- Ba4ZnCd in Cmmm: GGA-PBEsol bulk elastic modulus 16 GPa
- 2H-tungsten diselenide: LDA theoretical E_gap 0.8 eV [experiment: band gap = 1.2 eV (2H)]